{"formula": "CaPdZn3", "sg": "Cmcm", "xc": "r2SCAN", "nearest-neighbour spacing d(Zn–Zn) [Å]": 2.49, "Pd–Zn nearest-neighbor distance [Å]": 2.58, "Ca–Zn nearest-neighbor distance [Å]": 3.01}
{"formula": "CoPt6Zn", "sg": "P4/mmm", "xc": "r2SCAN", "μ_Co [μ_B]": 2.32}
{"formula": "Pt8Al2Ge", "sg": "C2/m", "xc": "r2SCAN", "number of 5d electrons per platinum atom in filled states": 9.0, "normalized first moment of the occupied Pt 5d projected density of states about E_F [eV]": -3.36, "number of 3p electrons per aluminum atom in filled states": 2.2, "normalized first moment of the occupied Al 3p projected density of states about E_F [eV]": -4.70, "number of 4s electrons per germanium atom in filled states": 1.4, "normalized first moment of the occupied Ge 4s projected density of states about E_F [eV]": -10.31}
{"formula": "K2NpTiO6", "sg": "Fm-3m", "xc": "r2SCAN shifted to the HSE06 gap", "direct-transition absorption onset at α = 10 × 10⁴ cm⁻¹ [eV]": 3.78, "α_direct at λ = 589 nm [per μm]": 0.00, "maximum theoretical PV efficiency for a 0.5-micrometer-thick absorber (direct absorption only) [%]": 0.6}
{"formula": "corundum-type In2S3", "xc": "HSE06", "calculated VBM–CBM gap [eV]": 1.39, "expt.": "In2S3 (beta, tetragonal, I41/amd): band gap = 2.0 eV (single crystal, optical absorption)"}
{"formula": "Hf2TiZn3", "sg": "P4/mmm", "xc": "r2SCAN", "ω_p [eV]": 2.18, "root-mean-square Fermi velocity [×10⁵ m/s]": 3.54, "ρλ [×10⁻¹⁶ Ω m²]": 38.5, "lowest free-carrier plasma energy [eV]": 2.04, "maximum plasma energy ħω_p [eV]": 2.25, "resistivity × MFP along the best axis [×10⁻¹⁶ Ω m²]": 37.0}
{"formula": "BaAgAl6", "sg": "P4/mmm", "xc": "r2SCAN", "ħω_p (intraband, unscreened) [eV]": 4.48, "smallest principal Drude plasma energy ħω_p [eV]": 3.10, "lowest bulk plasmon energy [eV]": 12.36, "solar-weighted absorptance of an optically thick sample [%]": 40, "visible transmittance T_vis at a film thickness of 10 nm [%]": 16, "width of the hyperbolic region [eV]": 0.00}
{"formula": "Rb2TlBiBr6", "sg": "P2_1/c", "xc": "r2SCAN+rVV10", "VBM-referenced center of mass of the occupied Bi 6s partial DOS [eV]": -10.03, "number of 6p electrons per bismuth atom in filled states": 2.0, "number of 4p electrons per bromine atom in filled states": 5.5, "VBM-referenced center of mass of the occupied Br 4p partial DOS [eV]": -2.06}